* monoclinic Ag2CdSnSTe3 (No. 8), uniaxial [010] strain of -2%: DFT-r2SCAN energy relative to the unstrained cell 1.629 meV/atom, uniaxial stress, positive in tension -0.829 GPa
* tetragonal Rb2CaCl2I2 (No. 139), 1.5 GPa: DFT-r2SCAN volume 35.7 Å³/atom
* orthorhombic FrAuS (No. 63): r2SCAN+D3(BJ)-ATM static permittivity 7.7
* orthorhombic Au3Si (No. 65): WC calculated band gap 0.00 eV
* cubic MnCo2 (No. 227): DFT-PBEsol elastic constant C44 96.09 GPa, largest spin moment on one atom 3.397 μB, Poisson's ratio (Hill average) 0.329, longitudinal speed of sound in a polycrystal 5.824 km/s, transverse speed of sound in a polycrystal 2.940 km/s, elastic Debye temperature 433.2 K
* trigonal Fe2Co (No. 164): DFT-r2SCAN net moment 2.41 μB/atom
* monoclinic WNbRuCu (No. 10): DFT-HSE06 (remark: without LO-TO splitting) top optical phonon 254 cm-1
* tetragonal CsKLi2S2 (No. 99): DFT-HSE06 calculated band gap 3.55 eV
* hexagonal Ag5Sn (No. 189), (0001)-plane biaxial strain: -2%: DFT-HSE06 lowest optical phonon at the zone centre (negative if imaginary) 59.91 cm⁻¹
* LiICl2 (P63/mmc): DFT-PBEsol volume 26.4 Å³/atom
* cubic TaRuAs (No. 216): PET-MAD-S 1.6+D3(BJ) (machine-learned potential) longitudinal speed of sound in a polycrystal 5.063 km/s, transverse speed of sound in a polycrystal 2.488 km/s, elastic Debye temperature 322.3 K
* tetragonal ScAlN2 (No. 115): PET-MAD-S 1.6+D3(BJ) (machine-learned potential) volume 12.2 Å³/atom
* rhombohedral MoPd2 (No. 166): EAM (force field) volume 15.7 Å³/atom
* orthorhombic ScAuO3 (No. 65): DFT (LDA) mean electron mass 3.54 m_e
* orthorhombic Y2Ir2In (No. 71), (100)-plane biaxial strain: +3%: DFT-HSE06 volume 22.0 Å³/atom
* tetragonal MgPt4AgSb (No. 123): PET-OMat-S (machine-learned potential) (remark: without LO-TO splitting) top optical phonon 247 cm-1
* tetragonal Mn2P (No. 129): MS-B86bl (remark: not the ground state; doubtful) volume 12.2 Å³/atom; vs measured: Mn2P (P-62m): volume 12.26 Å³/atom (diffraction)
* tetragonal PbSiP2 (No. 122), constrained to the CdSiP2 lattice: DFT-PBEsol density of states within about 0.2 eV of the Fermi level 0.302 states/eV per atom
* rhombohedral Sc2S3 (No. 148): SCAN+rVV10 calculated smallest direct gap 2.120 eV; vs measured: Sc2S3 (Fddd): band gap 2.8 eV
* Ti4ZnInC2 (P-6m2): DFT-PBEsol phonon-limited resistivity at 300 K 28.0 μΩ cm
* tetragonal Pd2Au2Zn (No. 139): DFT-PBEsol volume 15.2 Å³/atom
* tetragonal SrCd2PtPb (No. 107): DFT-PBEsol density of states within about 0.2 eV of the Fermi level 0.534 states/eV per atom
* trigonal MgCdZnO3 (No. 156): DFT-r2SCAN volume 13.3 Å³/atom
* orthorhombic CdB2C2 (No. 58): PET-OMat-S (machine-learned potential) volume 11.4 Å³/atom
* PdCoO2 delafossite, (10-10)-plane biaxial strain: +1.6%: HSEsol+SOC calculated band gap 0.00 eV; vs measured: unstrained PdCoO2 (R-3m): band gap 0 eV (a metal, no gap)
* cubic Mg3ZnTe4 (No. 215): SCAN (remark: doubtful: it includes the strain energy of another functional's geometry) energy of mixing from ZnTe and MgTe in the F-43m structure 15.16 meV/atom
* orthorhombic AgZn2AlS2O2 (No. 42): SevenNet-l3i5+D3(BJ) (machine-learned potential) energy of formation -1.17 eV/atom
* tetragonal TiCo3Zn2 (No. 123): DFT-r2SCAN bulk modulus 189 GPa
* rhombohedral Fe2Se3 (No. 167): PET-OMat-S (machine-learned potential) shear modulus (Hill average) 66.18 GPa, Young's modulus (Hill average) 162.1 GPa, elastic constant C11 199.3 GPa, elastic constant C12 71.94 GPa, elastic constant C13 62.79 GPa, elastic constant C33 120.3 GPa
* orthorhombic YRhPt (No. 74): DFT-r2SCAN electron-phonon coupling constant λ 0.548, electrons' mean free path at 300 K 3.611 nm
* monoclinic Ca4LaY3Zn4 (No. 8): DFT-r2SCAN density of states within about 0.4 eV of the Fermi level 0.878 states/eV per atom, highest zone-centre vibration of the computed cell 193.0 cm⁻¹, energy of mixing from CaLaZn and CaYZn in the I4mm structure 8.691 meV/atom
* tetragonal Rh3Sn (No. 139), (100)-plane biaxial strain: -3%: DFT-HSE06 calculated band gap 0.00 eV